Computed values

1. chalcopyrite zinc germanium diarsenide, at 2 GPa: DFT (PBEsol) atomic volume 22 Å3/atom; vs experiment: ZnGeAs2 (I-42d) at ambient pressure: volume = 22.40 Å³/atom (diffraction)
2. U2Ni3Al (space group P63/mmc), +1.6% uniaxial strain along [11-20]: r2SCAN meta-GGA (remark: doubtful) atomic volume 15 Å3/atom
3. Pb3SnS4 (space group P-1), C2/m order with 42% unlike pairs: r2SCAN meta-GGA atomic volume 26 Å3/atom
4. MnFeCd (space group Pnma): HSE06 hybrid DFT (remark: doubtful) atomic volume 17 Å3/atom